crystal & symmetry & case & theory & remark & result & measured \\
\hline
Mn$_6$BGe$_2$ & P-62m, hexagonal & - & DFT (LDA) & doubtful: it includes the strain energy of another functional's geometry & formation energy from the elements 0.1 eV atom⁻¹ & - \\
Co$_4$Zr$_3$Ge$_4$ & Immm, orthorhombic & - & DFT-r2SCAN & - & atomic volume 15 Å³/atom & - \\
PdCoFe4 & P4/mmm & - & EAM (force field) & doubtful: it relaxed to a cell whose proportions differ from the given one's by over 8%; without LO-TO splitting & maximum zone-center phonon frequency (no LO-TO splitting) 279 cm-1 & - \\
Zn$_4$CdMgSe$_6$ & P3m1, trigonal & - & WC & - & formation energy from the elements -0.7 eV atom⁻¹ & - \\
Cu$_3$FeC$_6$N$_6$ & P-31m, trigonal & (11-20) plane strained biaxially by -1.5%, remaining dimensions unchanged & DFT-PBEsol & - & average DOS within approximately ±0.4 eV of the Fermi level 0.484 states/eV per atom; spin polarisation near the Fermi level -31.94 %; maximum local spin moment 0.472 Bohr magnetons & - \\
C5H4N2O2 & P21/m & - & rVV10 & - & theoretical bandgap 2.7 eV & - \\
GaZnTiMg & Pmmm, orthorhombic & - & PET-OMat-S (machine-learned potential) & - & bulk modulus B$_0$ 83 GPa & - \\
Al$_5$Ag$_4$Ni & P3m1, trigonal & - & r2SCAN+rVV10 & - & average DOS within approximately ±0.2 eV of the Fermi level 0.342 states/eV per atom & - \\
TiIn$_2$RbCl$_6$ & R3, rhombohedral & - & HSE12s & - & theoretical bandgap 0.0 eV & - \\
Cr$_2$NaK$_3$F$_{12}$ & P-4m2, tetragonal & - & DFT-r2SCAN & - & magnetic moment 0.2 μ_B/atom & - \\
Sn$_2$ZnMgO$_6$ & R3, rhombohedral & - & DFT-PBEsol & - & reciprocal of the direction-averaged inverse hole effective mass 1.808 m0 & - \\
C$_{22}$H$_{19}$NOSe & P1, triclinic & under an applied pressure of 2 GPa & r2SCAN+D3(BJ) & - & lattice parameter along the a axis 6.670 Å; unit-cell edge length b 7.521 Å; lattice parameter c 8.799 Å; density 1.668 g cm⁻³; average distance from each atom to its closest neighbor 1.137 Å; minimum distance from O to its nearest neighbors 1.226 Å & C22H19NOSe (P1): a = 6.916, b = 7.839, c = 9.235 Å (single crystal, 100 K, single-crystal X-ray diffraction, on the paper's own axes) \\
Ga$_2$Na$_2$SeTe$_3$ & Fmm2, orthorhombic & - & PET-MAD-S 1.6 (machine-learned potential) & - & formation energy from the elements -0.8 eV atom⁻¹ & - \\
Pd$_3$S & Cmcm, orthorhombic & biaxially strained by +2% in the (010) plane & DFT-r2SCAN & - & average DOS within approximately ±0.2 eV of the Fermi level 0.388 states/eV per atom; total energy per atom referenced to zero strain 6.186 meV/atom; average of the two in-plane principal stresses (tension taken as positive) 2.990 GPa & - \\
CdSrS$_2$O$_8$ & R-3, rhombohedral & using the SrMgS$_2$O$_8$ cell parameters & PBEsol+D3(BJ) & doubtful & reciprocal of the direction-averaged inverse hole effective mass 2.761 m0 & - \\
TiZrIn$_2$F$_{10}$ & C2/m, monoclinic & - & DFT-HSE06 & - & theoretical bandgap 2.5 eV & - \\
Al$_5$Pt$_2$Co$_2$Rh & P4/mmm, tetragonal & - & DFT-r2SCAN & - & bulk modulus B$_0$ 188 GPa & - \\
tetragonal scheelite bismuth vanadate & I4$_1$/a, tetragonal & biaxially strained by +1.6% in the (001) plane & WC & - & m$_e$* 1.08 m0 & - \\
BiNb$_2$O$_6$ & C2/m, monoclinic & - & DFT-PBEsol & - & bulk modulus B$_0$ 121 GPa & - \\
InSc4N5 & R-3m & - & r2SCAN+rVV10 & - & theoretical bandgap 0.8 eV & - \\
Ca3SeTe2 & P-3m1 & - & AM05 & - & elastic Debye temperature θ$_D$ 270.0 K & - \\
In$_2$Mn$_7$O$_6$ & C2/m, monoclinic & - & r2SCAN+rVV10 & doubtful: it includes the strain energy of another functional's geometry & formation energy from the elements -1.4 eV atom⁻¹ & - \\
AlFe$_4$Si$_3$ & P4/mmm, tetragonal & - & LAK & - & reflectivity at 589 nm 41.49 %; real refractive index (589 nm) 4.000; 589 nm extinction coefficient 1.532; real refractive index (193 nm) 3.143; 193 nm extinction coefficient 1.817 & - \\
C12H8AgN5Se3 & C2 & - & DFT-r2SCAN & doubtful & m$_e$* 0.73 m0 & - \\
rock-salt CoO & Fm-3m & +1.6% biaxial strain in the (110) plane & PBEsol+DMFT & not the ground state & largest local d moment surviving at long times in the paramagnet 2.858 Bohr magnetons; largest instantaneous d-shell moment m$_{inst}$ 2.882 Bohr magnetons & - \\
Hf5Cd4Al & P4/mmm & +1% biaxial strain in the (001) plane & DFT-HSE06 & - & average DOS within approximately ±0.2 eV of the Fermi level 0.725 states/eV per atom; average of the two in-plane principal stresses (tension taken as positive) 0.582 GPa & - \\
Nb$_2$TaTi$_3$GeSi$_2$ & Ima2, orthorhombic & - & revTPSS & doubtful: it includes the strain energy of another functional's geometry & formation energy from the elements -0.7 eV atom⁻¹ & - \\
Y$_{3}$MnAl$_{3}$SiGe & P-6 & spins alternating (10-10) planes & HISS & - & average DOS within approximately ±0.4 eV of the Fermi level 0.320 states/eV per atom; maximum local spin moment 3.857 Bohr magnetons & - \\
Ni3As2Te2 & C2/m & - & MS-B86bl & doubtful: the average over energy may be far from the value at the Fermi level itself, and can even change the other way & average DOS within approximately ±0.2 eV of the Fermi level 0.542 states/eV per atom & - \\
AlB2-type chromium diboride & - & [0001] axis strained uniaxially by +1% & rVV10 & - & magnetic moment 0.0 μ_B/atom & - \\
tin diselenide & P2$_1$/c, monoclinic & - & HSE06+D3 & - & average of the 2 shortest interatomic distances from the Se site 2.540 Å & - \\
V$_2$MgO$_4$ & I4$_1$/amd, tetragonal & under an applied pressure of 2.5 GPa & DFT-HSE06 & - & magnetic moment 0.0 μ_B/atom & - \\